Formula & Symmetry & measured & Theory & Result \\
\hline
BaSrAuP & F-43m & - & GGA-PBEsol & ΔE_f -0.9 eV atom⁻¹ \\
Ba2V3O9 & P2_1 & a = 8.117, b = 5.97, c = 9.29 Å (single crystal, single-crystal diffraction, on the paper's own axes) & r²SCAN & cell length a 8.315 Å; length of lattice vector b 5.897 Å; lattice parameter c 9.350 Å; calculated density 4.547 g/cm3; ⟨d_NN⟩ 1.835 Å; β (conventional cell) 114.4 degrees \\
WMoGeSi3 & Amm2 & - & HSEsol & mean atomic volume 13 A^3/atom \\
MgNi2Ga & P4/mmm & - & WC & near-Fermi-level density of states (DOS, window half-width ≈ 0.2 eV) 0.558 states/eV per atom; avg. Fermi velocity v_F 4.908 10⁵ m/s \\